{"compound": "GeSi9", "space_group": "I-4", "method": "GFN1-xTB (tight binding)", "remark": "without LO-TO splitting", "highest-frequency Γ mode without LO–TO splitting [1/cm]": 441}
{"compound": "hexagonal GdPrNi12P7", "space_group": "#174", "method": "PBE+U", "heat of formation [eV atom⁻¹]": -0.75}
{"compound": "hexagonal HCdSCl", "space_group": "#186", "method": "HSE06@PBE", "calculated band gap Eg [eV]": 3.53}
{"compound": "tetragonal TaMoN", "space_group": "#129", "method": "LDA", "remark": "doubtful: it includes the strain energy of another functional's geometry", "heat of formation [eV atom⁻¹]": -1.09}
{"compound": "chalcopyrite ZnSnAs2", "space_group": "I-42d", "lab value": "volume = 25.04 Å³/atom (diffraction)", "method": "revPBE", "volume per atom [Å^3/atom]": 27.8}
{"compound": "tetragonal BaBiSe2Br", "space_group": "#107", "method": "PBE+D3(BJ)", "heat of formation [eV atom⁻¹]": -1.10}
{"compound": "monoclinic Pt2PdNiSi4", "space_group": "#6", "method": "r2SCAN", "N(E) within ~0.2 eV of EF [states/eV per atom]": 0.257}
{"compound": "trigonal GeSiCSn", "space_group": "#156", "method": "PBE", "N(E) within ~0.2 eV of EF [states/eV per atom]": 0.179}
{"compound": "monoclinic Mo2SeTe3", "space_group": "#6", "method": "MS2", "N(E) within ~0.4 eV of EF [states/eV per atom]": 0.311}
{"compound": "carbon", "system": "2D sheet, under an in-plane biaxial strain of +1.5%", "method": "PBE", "remark": "doubtful", "WF [eV]": 4.61}
{"compound": "tetragonal Ag3AuCl4", "space_group": "#139", "method": "PBE", "N(E) within ~0.2 eV of EF [states/eV per atom]": 0.081}
{"compound": "SbSe3", "space_group": "P4/mmm", "method": "PET-OMAD-S (machine-learned potential)", "elastic stiffness c44 [GPa]": 11.57, "VRH Poisson's ratio": 0.358, "polycrystalline longitudinal sound velocity [km s⁻¹]": 4.081, "polycrystalline shear wave velocity [km s⁻¹]": 1.918, "Debye temperature ΘD from the average sound velocity [K]": 224.4}
{"compound": "hexagonal SnGe", "space_group": "#186", "method": "GFN1-xTB (tight binding)", "total energy with respect to the R3m structure [meV/atom]": -44.65}
{"compound": "trigonal InAl2N3", "space_group": "#156", "system": "uniaxial [11-20] strain of +2%", "method": "PET-OMat-S (machine-learned potential)", "remark": "without LO-TO splitting", "highest-frequency Γ mode without LO–TO splitting [1/cm]": 761}
{"compound": "orthorhombic scandium orthoniobate", "space_group": "#65", "system": "ε_biax = +2.4% in the (010) plane", "method": "PBEsol", "electron band mass [m_e]": 0.82}
{"compound": "GaS", "space_group": "R3m", "system": "+1.2% uniaxial strain along [0001]", "method": "PBE+D3(BJ)", "electron band mass [m_e]": 0.45}